Simulation summary

rock-salt ScSb (space group Fm-3m)
functional: PBEsol
N(E) within ~0.4 eV of EF: 0.219 states/eV per atom
modulus of rigidity (Hill average): 37.67 GPa
Hill-averaged Young's modulus: 96.19 GPa
single-crystal elastic constant C11: 167.9 GPa
single-crystal elastic constant C12: 23.82 GPa
single-crystal elastic constant C44: 23.65 GPa

alpha-Ta
functional: PBE
N(E) within ~0.4 eV of EF: 1.324 states/eV per atom

NbMo (space group Pm-3m)
functional: r2SCAN
N(E) within ~0.4 eV of EF: 0.631 states/eV per atom

Mo (space group Im-3m)
functional: WC
N(E) within ~0.4 eV of EF: 0.649 states/eV per atom

AlB2-type YB2
functional: LDA
N(E) within ~0.4 eV of EF: 0.352 states/eV per atom

bcc V
functional: LAK
N(E) within ~0.4 eV of EF: 1.485 states/eV per atom

α-W
functional: PBEsol
N(E) within ~0.4 eV of EF: 0.483 states/eV per atom
modulus of rigidity (Hill average): 156.5 GPa
Hill-averaged Young's modulus: 404.7 GPa
single-crystal elastic constant C11: 546.2 GPa
single-crystal elastic constant C12: 215.2 GPa
single-crystal elastic constant C44: 150.8 GPa
experiment: shear modulus = 160.6 GPa (293 K), Young's modulus = 400 GPa (wire), C11 = 502 GPa (single crystal, 298 K), C12 = 204.6 GPa (single crystal, 298 K, ultrasonic pulse superposition), C44 = 151 GPa (bcc, single crystal, 298 K)

PtAuCu6 (space group Fm-3m)
functional: LAK
N(E) within ~0.4 eV of EF: 0.245 states/eV per atom

RhPt (space group P4/mmm)
functional: r2SCAN+rVV10
N(E) within ~0.4 eV of EF: 1.521 states/eV per atom
mixing enthalpy (reference states: Pt and Rh, both in space group Fm-3m): -19.16 meV per atom

rock-salt TaC
functional: r2SCAN
remark: doubtful
N(E) within ~0.4 eV of EF: 0.292 states/eV per atom

B2 MgAg (space group Pm-3m)
functional: LDA
N(E) within ~0.4 eV of EF: 0.285 states/eV per atom

rock-salt ZrC
functional: PBEsol+SOC
N(E) within ~0.4 eV of EF: 0.163 states/eV per atom

Y3Cu2Au (space group P-3m1)
functional: PBEsol
N(E) within ~0.4 eV of EF: 0.692 states/eV per atom
modulus of rigidity (Hill average): 36.73 GPa
Hill-averaged Young's modulus: 96.15 GPa
max. Γ phonon freq. (computed cell): 150.3 cm^-1
mixing energy relative to YCu and YAu in the Pm-3m structure: -0.047 meV per atom
Poisson's ratio (Voigt–Reuss–Hill average): 0.309

α-Mg
functional: PBEsol
N(E) within ~0.4 eV of EF: 0.405 states/eV per atom
max. Γ phonon freq. (computed cell): 255.6 cm^-1

Hf3TiB8 (space group P6/mmm)
functional: LDA
N(E) within ~0.4 eV of EF: 0.108 states/eV per atom
modulus of rigidity (Hill average): 265.2 GPa
Hill-averaged Young's modulus: 602.3 GPa
single-crystal elastic constant C11: 655.9 GPa
single-crystal elastic constant C12: 69.27 GPa
single-crystal elastic constant C13: 136.8 GPa

ZrAl (space group P4/mmm)
functional: LAK
N(E) within ~0.4 eV of EF: 0.653 states/eV per atom

L10 PdAu (space group P4/mmm)
functional: LDA
remark: doubtful
N(E) within ~0.4 eV of EF: 0.694 states/eV per atom

SrPb3 (space group Pm-3m)
functional: PBE
remark: doubtful
N(E) within ~0.4 eV of EF: 0.488 states/eV per atom

RuRhAl2 (space group P4/mmm), 1 + 1 superlattice
functional: PBE
remark: doubtful
N(E) within ~0.4 eV of EF: 0.418 states/eV per atom

Sc4CuAu3 (space group Im-3m)
functional: AM05
N(E) within ~0.4 eV of EF: 0.806 states/eV per atom

Ta2AlB6 (space group R-3m)
functional: PBE
N(E) within ~0.4 eV of EF: 0.276 states/eV per atom

AlB2-type ScB2
functional: PBE
N(E) within ~0.4 eV of EF: 0.298 states/eV per atom

L12 TiAl3 (space group Pm-3m)
functional: LAK
N(E) within ~0.4 eV of EF: 0.495 states/eV per atom

Sc3RhAu2 (space group P-3m1)
functional: PBEsol
N(E) within ~0.4 eV of EF: 0.686 states/eV per atom
modulus of rigidity (Hill average): 36.74 GPa
Hill-averaged Young's modulus: 100.5 GPa
max. Γ phonon freq. (computed cell): 228.6 cm^-1
mixing energy relative to ScRh and ScAu in the Pm-3m structure: 37.7 meV per atom
Poisson's ratio (Voigt–Reuss–Hill average): 0.367

AgPt (space group P4/mmm)
functional: PBEsol
N(E) within ~0.4 eV of EF: 0.710 states/eV per atom
modulus of rigidity (Hill average): 50.05 GPa
Hill-averaged Young's modulus: 138.1 GPa
max. Γ phonon freq. (computed cell): 197.6 cm^-1
Poisson's ratio (Voigt–Reuss–Hill average): 0.379
isotropic aggregate VP: 4.011 km/s

NbIr3 (space group Pm-3m)
functional: r2SCAN
N(E) within ~0.4 eV of EF: 0.371 states/eV per atom

L12 LaSn3 (space group Pm-3m)
functional: PBE
N(E) within ~0.4 eV of EF: 0.583 states/eV per atom

YCo3B2 (space group P6/mmm)
functional: r2SCAN
N(E) within ~0.4 eV of EF: 0.575 states/eV per atom

B2 ScRu
functional: PBE
N(E) within ~0.4 eV of EF: 0.832 states/eV per atom

HfZrN2 (space group P4/mmm)
functional: LAK
N(E) within ~0.4 eV of EF: 0.297 states/eV per atom

PdRh3 (space group Pm-3m)
functional: LDA
N(E) within ~0.4 eV of EF: 1.653 states/eV per atom

fcc Ca
functional: WC
remark: doubtful: the average over energy may be far from the value at the Fermi level itself, and can even change the other way
N(E) within ~0.4 eV of EF: 1.173 states/eV per atom